Calculated properties

| crystal | space group | case | method | remark | result | expt. |
|---|---|---|---|---|---|---|
| monoclinic ordered Hf₀.₂₅Zr₀.₂₅Ti₀.₅Si₀.₅Ge₀.₅ | No. 6 | (100) plane strained biaxially by -1% | PBE | - | density of states N(E) averaged over approximately EF ± 0.4 eV 0.389 states/eV per atom; strain energy Es 2.677 meV per atom; direction-averaged in-plane stress σip (positive for tension) -2.479 GPa | - |
| tetragonal Al₃As₂Sb | No. 119 | - | r²SCAN | - | cell length a 4.136 Å; c-axis length 17.51 Å; volumetric mass density 3.910 g/cm^3; average nearest-neighbor distance ⟨dNN⟩ 2.509 Å; shortest Sb–X distance (X in the first shell) 2.623 Å; longest Sb–X distance (X = first-shell neighbor) 2.623 Å | - |
| trigonal NbHf₅C₃N₃ | No. 156 | (0001) plane strained biaxially by +1% | PBE | - | average volume per atom 12 A^3/atom | - |
| rhombohedral ordered Hf₀.₄Zr₀.₆O₂ | No. 166 | (0001) plane strained biaxially by +3% | PBEsol | - | hole conductivity effective mass (directional harmonic mean) 0.711 m_0; strain energy Es 17.15 meV per atom; direction-averaged in-plane stress σip (positive for tension) 8.502 GPa | - |
| tetragonal TaLi₂PO₆ | No. 83 | P = 2 GPa | HSE06@PBE | - | computed smallest direct gap 4.686 eV | - |
| rocksalt TaC | - | - | PBEsol | without LO-TO splitting | top zone-centre optical mode 565 1/cm | - |
| MnCoAs4 | P2/m | +1% biaxial strain in the (001) plane | PBEsol | - | computed band gap Eg 0.0 eV | - |
| γ-CuBr | No. 216 | (111) plane strained biaxially by +2% | GFN1-xTB (tight binding) | - | strain energy Es 4.304 meV per atom; direction-averaged in-plane stress σip (positive for tension) 1.411 GPa | - |
| trigonal GeCSi₂O₈ | No. 143 | P = 5 GPa | PET-OMAD-S (machine-learned potential) | - | average volume per atom 13 A^3/atom | - |
| tetragonal ordered ZnS₀.₅Se₀.₅ | No. 115 | - | GW (G0W0 from PBE) | - | computed smallest direct gap 2.791 eV | - |
| tetragonal ZnPdTi₂ | No. 123 | (001) plane strained biaxially by +2% | MACE-MPA-0 (machine-learned potential) | - | strain energy Es 4.171 meV per atom; direction-averaged in-plane stress σip (positive for tension) 2.109 GPa | - |
| SrMgSe2 | R-3m | +1.5% biaxial strain in the (0001) plane | PBEsol | - | softest optical mode frequency at q = 0 (negative if unstable) 113.5 1/cm | - |
| BaSrZr2O6 | P4/mmm | - | PBE | doubtful: it includes the strain energy of another functional's geometry | E_form -3.2 eV atom⁻¹ | - |
| Co4N | Pm-3m | - | PW91 | - | total magnetic moment per atom 1.2 Bohr magnetons per atom | - |
| 2H-WS₂ | No. 194 | - | LAK | - | hole conductivity effective mass (directional harmonic mean) 0.639 m_0 | WS2 (single-layer 2H, P63/mmc): hole mass = 0.45 m_e (monolayer, doped, 85 K, ARPES) |
| tetragonal ordered Cd₀.₅Zn₀.₅Te | No. 115 | +1.6% uniaxial strain parallel to [001] | PBEsol | - | hole conductivity effective mass (directional harmonic mean) 0.157 m_0; strain energy Es 0.818 meV per atom; tension-positive uniaxial stress 0.549 GPa | - |